DFT results

Compound & Space group & Functional & E$_{form}$ [eV atom⁻¹] & experimental value \\
\hline
orthorhombic Lu$_{2}$PbS$_{4}$ & #62 & DFT (r2SCAN) & -1.9 & - \\
monoclinic VPrO$_{3}$ & #14 & r2SCAN+U & -3.2 & - \\
tetragonal SnSrLi$_{2}$Se$_{4}$ & #121 & DFT (r2SCAN) & -1.3 & - \\
half-Heusler HfIrBi & F-43m & r2SCAN+rVV10 & -0.7 & - \\
orthorhombic CaSiN$_{2}$ & #64 & r2SCANh & -1.4 & - \\
Sr2SnS4 & Ama2 & r2SCAN+rVV10 & -1.6 & - \\
B2 IrY & - & DFT (r2SCAN) & -0.9 & formation enthalpy = -132 kJ/mol (powder, direct synthesis calorimetry at 1473 K) \\
orthorhombic ordered Mg$_{2.75}$Cd$_{2.25}$Ni & #65 & DFT (r2SCAN) & -0.1 & - \\